Computed values

## SrMgSe2 [R-3m]
r2SCAN+rVV10 results
root-mean-square displacement of Sr along one axis at 298 K: 0.095 angstrom
root-mean-square displacement of Mg along one axis at 298 K: 0.115 angstrom
root-mean-square displacement of Se along one axis at 298 K: 0.092 angstrom

## CuAu-type InCuS₂
r2SCAN results
remark: signs depend on the cell's orientation
piezo constant e15: -0.34 C/m²
piezo constant e31: -0.15 C/m²

## Rb₂Ge₂S₅ [No. 15]
r2SCAN+rVV10 results
phonon cutoff frequency: 481 cm⁻¹
ωLO,max at Γ: 481 cm⁻¹
average phonon frequency ⟨ω⟩: 190 cm⁻¹
θD (from mean phonon frequency): 364 K
largest gap in the vibrational density of states (VDOS): 130 cm⁻¹
zero-point energy (ZPE): 35.3 meV/atom

## antifluorite PbMg₂, conduction-band electrons
r2SCAN + SOC results
remark: The undoped crystal's own electrons and holes change the coefficient by 10 μV/K or more up to 10²⁰ per cm³ at 300 K, up to 10²⁰ at 600 K and up to 10²⁰ at 900 K, and the second set's often at heavier doping and lower temperature too. Those values hang on the overlap, and on giving electrons and holes the same relaxation time. r2SCAN can close a real gap. HSE06 gives these bands no gap
Seebeck coefficient S at T = 600 K and doping concentration 1e+18 cm⁻³: -76 uV/K
Seebeck coefficient S at T = 600 K and doping concentration 1e+19 cm⁻³: -80 uV/K
Seebeck coefficient S at T = 600 K and doping concentration 1e+20 cm⁻³: -103 uV/K
Seebeck coefficient S at T = 600 K and doping concentration 1e+21 cm⁻³: -80 uV/K

## Ag2InGaO4 [P-3m1]
HSE06 results
optical permittivity ε_opt: 4.85
RI: 2.20
linear birefringence: 0.070
below-bandgap Fresnel reflectance: 0.141
electronic polarizability: 14.3 Å³ per formula unit

## olivine-type SmNaGeO₄
r2SCAN results
root-mean-square displacement of Na along one axis at 298 K: 0.112 angstrom
root-mean-square displacement of Sm along one axis at 298 K: 0.073 angstrom
root-mean-square displacement of Ge along one axis at 298 K: 0.074 angstrom
root-mean-square displacement of O along one axis at 298 K: 0.094 angstrom

## Y₆S₅ [No. 12]
r2SCAN results
bulk resistivity at room temperature: 58.0 μΩ cm

## SnCdCu₂Se₂S₂ [No. 5], p-type carriers
HSE06 + SOC results
Seebeck coefficient S at T = 900 K and doping concentration 1e+18 cm⁻³: 533 uV/K
Seebeck coefficient S at T = 900 K and doping concentration 1e+19 cm⁻³: 511 uV/K
Seebeck coefficient S at T = 900 K and doping concentration 1e+20 cm⁻³: 319 uV/K
Seebeck coefficient S at T = 900 K and doping concentration 1e+21 cm⁻³: 147 uV/K

## cubic In₂CdS₄, conduction-band electrons
r2SCAN + SOC results
Seebeck coefficient S at T = 900 K and doping concentration 1e+18 cm⁻³: -395 uV/K
Seebeck coefficient S at T = 900 K and doping concentration 1e+19 cm⁻³: -208 uV/K
Seebeck coefficient S at T = 900 K and doping concentration 1e+20 cm⁻³: -91 uV/K

## ZnCePO [No. 166]
r2SCAN results
nearest-neighbour Ce–O distance: 2.39 angstrom
nearest-neighbour Zn–P distance: 2.41 angstrom

## Ba3Mn2O8 [R-3m]
r2SCAN+U results
avg. on-site spring constant k of Ba: 90 N/m
avg. on-site spring constant k of Mn: 682 N/m
avg. on-site spring constant k of O: 206 N/m

## InSe [C2/m]
r2SCAN and r2SCAN+rVV10 results
optical permittivity ε_opt: 7.75
ionic dielectric constant: 5.52
RI: 2.78
linear birefringence: 0.469
below-bandgap Fresnel reflectance: 0.222
electronic polarizability: 9.83 Å³ per formula unit
measured: InSe (layered, R3m): electronic permittivity = 7 (along c, reflectivity)

## BaPtAs₂O₈ [No. 147], at 300 K
r2SCAN results
lattice thermal conductivity (κl) along [100]: 2.5 W/m-K
κL,b: 2.5 W/m-K
lattice thermal conductivity along the c axis: 1.3 W/m-K

## BaYAuSe3 [Cmcm], holes
HSE06 + SOC results
Seebeck coefficient S at T = 900 K and doping concentration 1e+18 cm⁻³: 610 uV/K
Seebeck coefficient S at T = 900 K and doping concentration 1e+19 cm⁻³: 414 uV/K
Seebeck coefficient S at T = 900 K and doping concentration 1e+20 cm⁻³: 232 uV/K
Seebeck coefficient S at T = 900 K and doping concentration 1e+21 cm⁻³: 96 uV/K

## Cu₃BiSe₄ [No. 121]
r2SCAN results
Fermi-surface rms of the electron group velocity: 0.34 ×10⁶ m/s
logarithmic average phonon frequency ω_log: 8.8 meV
ħω̄_2: 13 meV
electron-phonon coupling constant λ times mean square phonon energy: 70 meV²
energy below which phonons contribute 50% of the EPC constant λ: 7.8 meV
high-energy cut-off of the phonon spectrum: 26 meV

## Ni₂Sr₃O₅ [No. 71], at 300 K
r2SCAN+U results
phononic part of the thermal conductivity: 7.0 W/m-K
phonon thermal conductivity of the isotopically pure crystal: 7.1 W/m-K
lattice thermal conductivity at a grain size of 100 nm: 4.8 W/m-K
thermal diffusivity due to phonons: 2.8 mm²/s
heat capacity at constant volume (Cv): 2.56 MJ/(m³ K)
heat-capacity-weighted mean anharmonic linewidth relative to frequency (%): 2.4

## In6Se7 [P21/m]
r2SCAN + SOC results
remark: The undoped crystal's own electrons and holes change the coefficient by 10 μV/K or more up to 10¹⁹ per cm³ at 300 K, up to 10¹⁹ at 600 K and up to 10²⁰ at 900 K, and the second set's often at heavier doping and lower temperature too. Those values, of which some even have their sign reversed, hang on the gap, and on giving electrons and holes the same relaxation time. r2SCAN usually makes a gap too narrow. HSE06 gives these bands a gap of 0.30 eV
intrinsic carrier conc. (T = 300 K): 1.3e+18 cm^-3
intrinsic carrier conc. (T = 600 K): 8.2e+18 cm^-3
intrinsic carrier conc. (T = 900 K): 2.4e+19 cm^-3

## alpha-PrB₃O₆
r2SCAN results
volume: 10.3 Å^3/atom
measured: volume = 10.23 Å³/atom (diffraction)

## Pt₅ScSi [No. 123]
PBEsol + SOC results
Eliashberg coupling constant λ: 0.19
proportion of the total e-ph coupling strength λ carried by the three lowest-lying branches: 29 %
superconducting Tc: 0.00 K
anisotropic superconducting transition temperature: 0.00 K
electronic heat capacity coefficient renormalised by electron-phonon coupling: 8.3 mJ/(K² mol of formula units)
DOS at EF summed over both spin channels: 0.42 per eV per atom

## Ca2Zr3O8 [C2/m], electrons
HSE06 + SOC results
peak relaxation-time-normalized power factor at 300 K: 5.5 ×10¹⁰ W/(m K² s)
peak relaxation-time-normalized power factor at 600 K: 17 ×10¹⁰ W/(m K² s)
peak relaxation-time-normalized power factor at 900 K: 30 ×10¹⁰ W/(m K² s)

## TiGaSbO₆ [No. 102], at 300 K
r2SCAN results
third-order force as a percentage of the second-order force for classical thermal displacements: 14
Γ_4ph as a percentage of Γ_total for heat-carrying phonons: 4
Wigner coherence term as a percentage of total κL: 4

## FePO4 [Cmcm], at 600 K
r2SCAN+U results
median mean free path of heat-carrying phonons: 13 nm
median heat-carrier speed: 3.9 km/s
median τ of heat-carrying phonons: 2.9 ps

## alpha-V₂Pb₃O₈
r2SCAN results
remark: signs depend on the cell's orientation
r61: -5.38 pm/V
r12: -4.62 pm/V
r22: 3.36 pm/V
r41: 3.23 pm/V
r52: 2.30 pm/V
r43: -2.18 pm/V

## TaPbF₇ [No. 11]
r2SCAN results
rms vibrational amplitude of F in the a direction at 298 K: 0.135 angstrom
rms displacement u_rms of F along [010] at T = 298 K: 0.151 angstrom
square root of the c-axis mean-square displacement (MSD) of F at 298 K: 0.148 angstrom